Q: What does PBE+D3(BJ) give for tetradymite-type Sb2SeTe2 (uniaxial strain ∥ [11-20]: +0.75%)?
A: The lattice constant a is 4.191 Å, the lattice constant c is 29.25 Å, the density is 6.438 g/cm³, the mean distance to the nearest neighbour is 2.986 Å, the shortest distance from Te to its first shell of neighbours is 2.983 Å and the longest distance from Te to its first shell of neighbours is 2.988 Å.
Experiment gives unstrained Sb2SeTe2 (R-3m) a = 4.188, c = 29.937 Å (302 K, diffraction).

Task: estimate the LAK result for α-SnO (P4/nmm) (-3.6% biaxial strain in the (001) plane, other dimensions held).
Answer: density of states within about 0.2 eV of the Fermi level 0.069 states/eV per atom

Q: What does r²SCAN give for La3GdPt4Bi4 (P-43m, cubic) (uniaxial strain ∥ [001]: +0.75%)?
A: The net magnetic moment is 0.59 μB per atom.

Task: estimate the r²SCAN result for Sr2InVS6 (Pmm2) (at 2 GPa) (remark: doubtful: so small a gap may close between the k-points).
Answer: calculated band gap 0.09 eV

Task: estimate the PBEsol result for SrPbRu2O6 (Amm2, orthorhombic) ((001)-plane biaxial strain: +1.6%).
Answer: lattice constant a 7.516 Å, lattice constant b 3.269 Å, lattice constant c 9.911 Å, density 8.088 g/cm³, mean distance to the nearest neighbour 2.101 Å and shortest distance from Ru to its first shell of neighbours 1.948 Å

Task: estimate the PET-OMat-S (machine-learned potential) result for ordered Ba0.5Ca0.5NbO3 (P4/mmm, tetragonal) ((110)-plane biaxial strain: +0.75%).
Answer: volume 13.9 Å³ per atom

Task: estimate the MACE-MPA-0 (machine-learned potential) result for TiHf2NbSe8 (Cmm2, orthorhombic) (remark: without LO-TO splitting).
Answer: highest zone-center phonon frequency 213 cm⁻¹

Q: What does PET-OMat-S (machine-learned potential) give for CdMnTe2 (Pmmm, orthorhombic)?
A: The volume is 26.9 Å³ per atom.

Task: estimate the PBE result for ZrGeO4 (Cmmm, orthorhombic).
Answer: hole mass (harmonic mean over directions) 1.716 m_e

Q: What does PBE+D4 give for KLi6BiO6 (R-3m, rhombohedral) (uniaxial strain ∥ [1-100]: +1.5%)?
A: The hole mass (harmonic mean over directions) is 1.795 m_e, the energy relative to the unstrained cell is 0.760 meV/atom and the uniaxial stress, positive in tension is 1.505 GPa.

Task: estimate the PBEsol result for perovskite BaZrS3 (Pnma) (+1% biaxial strain in the (100) plane) (remark: doubtful).
Answer: static dielectric constant 30.0
In experiments on unstrained BaZrS3 (distorted perovskite (GdFeO3 type), Pnma), the static permittivity is 80 (single crystal, impedance spectroscopy).

Q: What does LDA give for Ni2CuSn (Fm-3m, cubic)?
A: The density of states within about 0.2 eV of the Fermi level is 0.524 states/eV per atom and the mean Fermi velocity is 6.420 10⁵ m/s.

Q: What does rev-vdW-DF2 give for PbZnS2 (R-3m, rhombohedral) ((0001)-plane biaxial strain: -4.5%)?
A: The lattice constant a is 3.749 Å, the lattice constant c is 47.99 Å, the density is 5.744 g/cm³, the mean distance to the nearest neighbour is 2.464 Å, the shortest distance from Pb to its first shell of neighbours is 2.655 Å and the longest distance from Pb to its first shell of neighbours is 2.655 Å.

Task: estimate the PBEsol result for Cs2CdPbI6 (Fm-3m, cubic).
Answer: density 5.014 g/cm³, mean distance to the nearest neighbour 3.228 Å, lattice constant a 12.13 Å and mean distance from the I site to its 2 nearest neighbours 3.032 Å

Task: estimate the PBEsol result for MgGeN2 (P3m1, trigonal) (strained +6.75% in shear between [1-100] and [0001]).
Answer: calculated band gap 0.15 eV
Measurements on MgGeN2 (Pna21) find a band gap of 4.28 eV (film, optical transmittance).

Task: estimate the PET-OMat-S (machine-learned potential) result for HgSiNP (P3m1) (+0.75% uniaxial strain along [11-20]) (remark: without LO-TO splitting).
Answer: highest zone-center phonon frequency 922 cm⁻¹

Q: What does r²SCAN give for AuZn (Fd-3m, cubic)?
A: The density of states within about 0.2 eV of the Fermi level is 0.235 states/eV per atom and the mean Fermi velocity is 14.99 10⁵ m/s.

Task: estimate the PET-OMat-S (machine-learned potential) result for Hf2GeSiO8 (I-4m2) (on the lattice of Hf2SnSiO8).
Answer: shear modulus (Hill average) 79.11 GPa, Young's modulus (Hill average) 203.3 GPa, elastic constant C11 292.9 GPa, elastic constant C12 53.08 GPa, elastic constant C13 108.3 GPa and elastic constant C33 302.1 GPa

Q: What does LDA give for Co3Ni3Cd2C2 (P4mm, tetragonal) ((110)-plane biaxial strain: +1%) (remark: doubtful)?
A: The volume is 10.8 Å³ per atom.

Task: estimate the rev-vdW-DF2 result for ZnTe (F-43m, cubic).
Answer: volume 29.5 Å³ per atom
As measured, it has a volume of 28.22 Å³/atom (diffraction).

Task: estimate the PBE result for cubic PbTiO3 (Pm-3m) (started as Pm-3m).
Answer: volume 12.5 Å³ per atom
Measurements on PbTiO3 (P4mm) find a volume of 12.63 Å³/atom (diffraction).

Task: estimate the PET-OMat-S (machine-learned potential) result for Zr2O3S (Pmm2, orthorhombic) ((001)-plane biaxial strain: +2%).
Answer: volume 17.2 Å³ per atom

Task: estimate the PET-OMat-S (machine-learned potential) result for beta′-AgZn (Pm-3m, cubic).
Answer: shear modulus (Hill average) 20.40 GPa, Young's modulus (Hill average) 56.69 GPa, elastic constant C11 89.83 GPa, elastic constant C12 83.39 GPa, elastic constant C44 53.53 GPa and Poisson's ratio (Hill average) 0.390
As measured, it has a C11 of 101.9 GPa (ultrasonic pulse-echo data of Matsuo 1980) and a C44 of 54.8 GPa (ultrasonic pulse-echo data of Matsuo 1980).

Task: estimate the MACE-MPA-0 (machine-learned potential) result for cubic SrZrO3 (Pm-3m, cubic).
Answer: longitudinal speed of sound in a polycrystal 7.328 km/s, transverse speed of sound in a polycrystal 4.151 km/s and elastic Debye temperature 560.0 K

Task: estimate the LDA result for 1T-SnSe2 (P-3m1, trigonal) (uniaxial strain ∥ [1-100]: +1.5%) (remark: without LO-TO splitting).
Answer: highest zone-center phonon frequency 241 cm⁻¹

Task: estimate the r²SCAN+D3(BJ) result for ordered BeI1.25Br0.75 (P1, triclinic) (P = 1.5 GPa) (remark: doubtful).
Answer: hole mass (harmonic mean over directions) 1.809 m_e

Q: What does PBEsol give for a sheet of W2MoS3Se3?
A: The mean electron effective mass is 0.43 electron masses.

Task: estimate the RPBE result for ordered MgSe0.25Te0.75 (P3m1, trigonal).
Answer: hole mass (harmonic mean over directions) 0.535 m_e

Task: estimate the PBE result for ordered Na0.25Rb0.75H (Fmm2, orthorhombic) (remark: doubtful).
Answer: hole mass (harmonic mean over directions) 1.839 m_e

Q: What does rSCAN give for cubic BaZrO3 (Pm-3m, cubic) ((001)-plane biaxial strain: -0.75%)?
A: The calculated band gap is 3.83 eV.
Experiment gives unstrained BaZrO3 (cubic perovskite, Pm-3m) a band gap of 5.3 eV.

Q: What does PBEsol give for a sheet of MoReSe4?
A: The density of states within about 0.2 eV of the Fermi level is 0.420 states/eV per atom.

Q: What does r²SCAN give for ordered Sc0.5Ga0.5N (R3m, rhombohedral)?
A: The calculated band gap is 2.49 eV.